formula & symmetry & case & method & result & expt. \\
\hline
SrBiO2I & Cmcm & - & PBEsol & density 6.728 g/cm3; mean nearest-neighbor separation 2.528 Å; lattice constant a 5.850 Å; cell length b 13.40 Å; lattice constant c 5.737 Å; mean I-site bond distance (CN = 16) 3.789 Å & a = 5.872, b = 13.534, c = 5.736 Å (diffraction, on the paper's own axes) \\
CdMnSb2 & No. 129 & - & PBEsol & density 7.587 g/cm3; mean nearest-neighbor separation 2.857 Å; lattice constant a 4.224 Å; mean Cd-site bond distance (CN = 12) 3.214 Å & - \\
anatase HfO2 & No. 141 & - & LDA & density 8.632 g/cm3 & HfO2 (phase not stated): density 10 g/cm³ \\
RbF & No. 216 & - & PBE & density 2.793 g/cm3; mean nearest-neighbor separation 2.722 Å; lattice constant a 6.286 Å; closest interatomic contact involving rubidium 2.722 Å & RbF (NaCl structure, Fm-3m): density 3.844 g/cm³ (298 K, X-ray density, X-ray diffraction) \\
CdZnTe2 & No. 156 & - & r2SCAN & density 5.647 g/cm3; mean nearest-neighbor separation 2.701 Å; lattice constant a 4.459 Å; lattice constant c 7.394 Å; mean Zn-site bond distance (CN = 4) 2.689 Å & - \\
NbHf3O8 & No. 10 & - & PBE & density 8.338 g/cm3; mean nearest-neighbor separation 2.074 Å; lattice constant a 4.874 Å; cell length b 3.179 Å; lattice constant c 9.721 Å; cell angle beta (conventional cell) 90.46 degrees & - \\
cubic BaZrO3 & Pm-3m & - & r2SCAN & density 6.171 g/cm3; mean nearest-neighbor separation 2.277 Å; lattice constant a 4.206 Å; mean Ba-site bond distance (CN = 12) 2.974 Å & density 6.24 g/cm³ (cubic perovskite), a = 4.192 Å (cubic perovskite) \\
Cs2SnSiO4 & P-3m1 & - & PBEsol & density 6.058 g/cm3; mean nearest-neighbor separation 2.393 Å; lattice constant a 3.403 Å; lattice constant c 13.03 Å; mean Sn-site bond distance (CN = 6) 2.258 Å & - \\
antiperovskite Cr3GaN & - & -2.4% biaxial strain in the (001) plane & PBE & density 7.394 g/cm3; mean nearest-neighbor separation 2.033 Å; smallest first-neighbour distance of gallium 2.638 Å; largest Ga–ligand distance in the first coordination shell 2.687 Å; relative change in the (001) interplanar spacing 1.249 % & - \\
B3Ta3N8 & No. 6 & - & PBE & density 7.189 g/cm3; mean nearest-neighbor separation 1.700 Å; lattice constant a 7.059 Å; cell length b 3.002 Å; lattice constant c 8.256 Å; cell angle beta (conventional cell) 114.9 degrees & - \\
Li2TaVO6 & No. 146 & - & PBE & density 5.504 g/cm3; mean nearest-neighbor separation 1.860 Å; lattice constant a 5.104 Å; lattice constant c 13.71 Å; mean V-site bond distance (CN = 6) 1.929 Å & - \\
Ta2MoN3 & P-6 & - & PBE & density 12.16 g/cm3; mean nearest-neighbor separation 2.077 Å; lattice constant a 5.203 Å; lattice constant c 2.911 Å; mean Mo-site bond distance (CN = 6) 2.173 Å & - \\
GeSiN2O & No. 9 & - & PBE & density 3.651 g/cm3; mean nearest-neighbor separation 1.707 Å; lattice constant a 9.211 Å; cell length b 5.683 Å; lattice constant c 5.030 Å; cell angle beta (conventional cell) 90.69 degrees & - \\
PbSc2ZrO6 & No. 121 & - & PBEsol & density 6.498 g/cm3; mean nearest-neighbor separation 2.137 Å; lattice constant a 5.499 Å; lattice constant c 8.185 Å; mean Pb-site bond distance (CN = 20) 3.090 Å & - \\
LiMg2 & P-6m2 & - & PBEsol & density 1.436 g/cm3; mean nearest-neighbor separation 3.068 Å; lattice constant a 3.132 Å; lattice constant c 15.12 Å; closest interatomic contact involving magnesium 3.049 Å & - \\
PrN & No. 225 & +0.5% biaxial strain in the (001) plane & PBEsol & density 8.299 g/cm3; mean nearest-neighbor separation 2.480 Å; smallest first-neighbour distance of praseodymium 2.480 Å; largest Pr–ligand distance in the first coordination shell 2.500 Å; relative change in the (001) interplanar spacing -0.323 % & unstrained PrN (rock salt, Fm-3m): density 7.46 g/cm³ \\
PbSiAs2 & No. 156 & - & PBEsol & density 6.012 g/cm3; mean nearest-neighbor separation 2.530 Å; lattice constant a 4.366 Å; lattice constant c 6.443 Å; mean As-site bond distance (CN = 8) 3.076 Å & - \\
AlNbO2 & No. 166 & - & PBEsol & density 6.033 g/cm3; mean nearest-neighbor separation 2.085 Å; lattice constant a 2.786 Å; lattice constant c 18.66 Å; mean Al-site bond distance (CN = 6) 1.898 Å & - \\
AlGa3N4 & No. 25 & - & PBE+D3(BJ) & density 3.988 g/cm3; mean nearest-neighbor separation 1.828 Å; lattice constant a 3.165 Å; cell length b 6.943 Å; lattice constant c 5.537 Å; mean Ga-site bond distance (CN = 3) 1.844 Å & - \\
PbC & No. 166 & - & LDA & density 8.988 g/cm3; mean nearest-neighbor separation 1.878 Å; lattice constant a 3.536 Å; lattice constant c 22.44 Å; mean Pb-site bond distance (CN = 3) 2.454 Å & - \\
YTaIBr7 & P1 & - & PBE+D3(BJ) & density 4.719 g/cm3; mean nearest-neighbor separation 2.577 Å; lattice constant a 6.681 Å; cell length b 6.756 Å; lattice constant c 7.789 Å; first-shell ⟨d⟩ at the I site 2.735 Å & - \\
SnGe & No. 186 & at 4.5 GPa & PBE & density 5.753 g/cm3; mean nearest-neighbor separation 2.615 Å; closest interatomic contact involving tin 2.615 Å & - \\
MgCu2HfTe4 & I-4 & - & PBE & density 5.724 g/cm3; mean nearest-neighbor separation 2.664 Å; lattice constant a 6.251 Å; lattice constant c 12.48 Å; mean Hf-site bond distance (CN = 4) 2.761 Å & - \\
3R-CaGe2 & No. 166 & - & PBEsol & density 4.383 g/cm3; mean nearest-neighbor separation 2.711 Å; lattice constant a 3.948 Å; lattice constant c 15.60 Å; mean Ge-site bond distance (CN = 3) 2.535 Å & - \\
Sc2AlN3 & C2/m & - & PBE & density 4.167 g/cm3; mean nearest-neighbor separation 2.158 Å; lattice constant a 16.06 Å; cell length b 3.100 Å; lattice constant c 5.379 Å; cell angle beta (conventional cell) 109.0 degrees & - \\
In2B4N5As & No. 8 & - & r2SCAN+rVV10 & density 4.003 g/cm3; mean nearest-neighbor separation 1.615 Å; lattice constant a 15.23 Å; cell length b 2.600 Å; lattice constant c 9.874 Å; cell angle beta (conventional cell) 117.5 degrees & - \\
MnFePd6 & No. 123 & - & PBEsol & density 10.96 g/cm3; mean nearest-neighbor separation 2.704 Å; lattice constant a 3.843 Å; lattice constant c 7.690 Å; mean Pd-site bond distance (CN = 12) 2.718 Å & - \\
Ga3Al2P2Sb3 & R3m & - & PBE & density 4.398 g/cm3; mean nearest-neighbor separation 2.516 Å; lattice constant a 4.190 Å; lattice constant c 51.43 Å; mean P-site bond distance (CN = 4) 2.482 Å & - \\
CdPbSSe & No. 156 & - & PBE & density 5.448 g/cm3; mean nearest-neighbor separation 2.672 Å; lattice constant a 4.413 Å; lattice constant c 7.783 Å; mean Pb-site bond distance (CN = 4) 2.895 Å & - \\
In3AlP2As2 & Cm & - & PBEsol & density 4.771 g/cm3; mean nearest-neighbor separation 2.479 Å; lattice constant a 13.79 Å; cell length b 4.161 Å; lattice constant c 7.186 Å; cell angle beta (conventional cell) 99.95 degrees & - \\
Sn2Mo2Se7Te & No. 6 & - & PBE+D3(BJ) & density 6.280 g/cm3; mean nearest-neighbor separation 2.590 Å; lattice constant a 5.755 Å; cell length b 3.516 Å; lattice constant c 14.50 Å; cell angle beta (conventional cell) 90.09 degrees & - \\
Cd2SSe & R-3m & - & PBE & density 6.323 g/cm3; mean nearest-neighbor separation 2.787 Å; lattice constant a 3.963 Å; lattice constant c 19.45 Å; mean Cd-site bond distance (CN = 6) 2.805 Å & - \\